Simulation summary

GdAgOS [P4/nmm, no. 129]
functional: DFT (r2SCAN)
remark: without LO-TO splitting
highest zone-center phonon frequency: 497 cm⁻¹

Cs$_4$HgP$_2$ [R$\bar{3}$m, no. 166]
functional: DFT (PBEsol)
remark: without LO-TO splitting
highest zone-center phonon frequency: 320 cm⁻¹

ordered Cs$_{0.5}$Rb$_{0.5}$BaP [P$\bar{4}$m2, no. 115]
functional: PET-OMat-S (machine-learned potential)
remark: without LO-TO splitting
highest zone-center phonon frequency: 188 cm⁻¹

Be$_2$CuAlTe$_4$ [I$\bar{4}$2m, no. 121]
functional: SevenNet-l3i5 (machine-learned potential)
remark: without LO-TO splitting
highest zone-center phonon frequency: 431 cm⁻¹

KLuTe$_2$ [R$\bar{3}$m, no. 166]
functional: DFT (r2SCAN)
remark: without LO-TO splitting
highest zone-center phonon frequency: 148 cm⁻¹

wurtzite zinc telluride [P6$_3$mc, no. 186]
functional: MACE-MPA-0 (machine-learned potential)
remark: without LO-TO splitting
highest zone-center phonon frequency: 167 cm⁻¹
observed: ZnTe (zinc blende, F-43m): highest zone-centre phonon = 177 cm⁻¹ (single crystal, 300 K, off-resonance Raman)

HgCdSTe [R3m], +2% biaxial strain in the (0001) plane
functional: DFT (r2SCAN)
remark: without LO-TO splitting
highest zone-center phonon frequency: 254 cm⁻¹

Cu4CdAl [C2/m]
functional: PET-OMAD-S (machine-learned potential)
remark: without LO-TO splitting
highest zone-center phonon frequency: 293 cm⁻¹

TaIr [Cmcm, no. 63]
functional: hybrid DFT (HSE06)
remark: without LO-TO splitting
highest zone-center phonon frequency: 181 cm⁻¹

ordered Nb$_{1.5}$Ta$_{1.5}$HfC$_4$ [P2/m, no. 10]
functional: MACE-MPA-0 (machine-learned potential)
remark: without LO-TO splitting
highest zone-center phonon frequency: 703 cm⁻¹

Y2TiLi6 [P6/mmm]
functional: MACE-MPA-0 (machine-learned potential)
remark: without LO-TO splitting
highest zone-center phonon frequency: 397 cm⁻¹

CClN [Pmmn, no. 59], at 1.5 GPa
functional: HSE06+D3
remark: without LO-TO splitting
highest zone-center phonon frequency: 2358 cm⁻¹
observed: CClN (Pmmn) at ambient pressure: highest zone-centre phonon = 2210 cm⁻¹ (polycrystal, 78 K, Raman)

C26H10N4 [P-1], at 6 GPa
functional: r2SCAN+D3(BJ)
remark: without LO-TO splitting
highest zone-center phonon frequency: 3259 cm⁻¹

Ba$_3$Ni$_2$O$_6$ [I4/mmm, no. 139]
functional: MACE-MPA-0 (machine-learned potential)
remark: without LO-TO splitting
highest zone-center phonon frequency: 413 cm⁻¹

Sr$_3$Tl [P4/mmm, no. 123]
functional: DFT (PBEsol)
remark: without LO-TO splitting
highest zone-center phonon frequency: 104 cm⁻¹

Pd$_2$CuGe [Fm$\bar{3}$m, no. 225]
functional: SevenNet-l3i5 (machine-learned potential)
remark: without LO-TO splitting
highest zone-center phonon frequency: 154 cm⁻¹

MnCo2Al5 [I4/mmm]
functional: PET-OMat-S (machine-learned potential)
remark: without LO-TO splitting
highest zone-center phonon frequency: 422 cm⁻¹

Ca$_2$HgO$_3$ [P$\bar{3}$m1, no. 164]
functional: DFT (PBEsol)
remark: without LO-TO splitting
highest zone-center phonon frequency: 459 cm⁻¹

Sc$_4$Bi$_3$Te [Cmmm, no. 65]
functional: PET-OMat-S (machine-learned potential)
remark: without LO-TO splitting
highest zone-center phonon frequency: 207 cm⁻¹

MnNiSn [F$\bar{4}$3m, no. 216]
functional: DFT (PBEsol)
remark: without LO-TO splitting
highest zone-center phonon frequency: 245 cm⁻¹

MgZn3O4 [Pm], -1.5% uniaxial strain along [001]
functional: DFT (PBEsol)
remark: without LO-TO splitting
highest zone-center phonon frequency: 554 cm⁻¹

Fe3Pt4Al [Pmmm]
functional: DFT-LDA
remark: without LO-TO splitting
highest zone-center phonon frequency: 275 cm⁻¹

TlInCdGeTe$_4$ [I222, no. 23]
functional: DFT (PBEsol)
remark: without LO-TO splitting
highest zone-center phonon frequency: 205 cm⁻¹

Ti$_2$NbSb [Ama2, no. 40]
functional: PET-OMat-S (machine-learned potential)
remark: without LO-TO splitting
highest zone-center phonon frequency: 284 cm⁻¹

Tl2RuCl2Br4 [C2/m, No. 12]
functional: SevenNet-l3i5 (machine-learned potential)
remark: without LO-TO splitting
highest zone-center phonon frequency: 317 cm⁻¹

Mn5Fe4Ni [P4/mmm]
functional: PET-OMat-S (machine-learned potential)
remark: without LO-TO splitting
highest zone-center phonon frequency: 279 cm⁻¹

Ti4CuAl [P4/mmm]
functional: MACE-MPA-0 (machine-learned potential)
remark: without LO-TO splitting
highest zone-center phonon frequency: 272 cm⁻¹

Nb$_8$AlCo$_3$Mo$_4$ [Pm$\bar{3}$m, no. 221]
functional: MACE-MPA-0 (machine-learned potential)
remark: without LO-TO splitting
highest zone-center phonon frequency: 314 cm⁻¹

KAg$_2$TlSe$_2$ [P$\bar{3}$m1, no. 164]
functional: PET-OMat-S (machine-learned potential)
remark: without LO-TO splitting
highest zone-center phonon frequency: 144 cm⁻¹

ordered Sn$_{0.5}$Ge$_{0.5}$In$_2$Se$_4$ [R3m, no. 160]
functional: MACE-MPA-0 (machine-learned potential)
remark: without LO-TO splitting
highest zone-center phonon frequency: 155 cm⁻¹

strontium metaniobate (SrNb$_2$O$_6$) [P$\bar{3}$1m, no. 162]
functional: DFT (PBEsol)
remark: without LO-TO splitting
highest zone-center phonon frequency: 729 cm⁻¹

PdSnSe$_4$ [P2$_1$/c, no. 14]
functional: rVV10
remark: without LO-TO splitting
highest zone-center phonon frequency: 193 cm⁻¹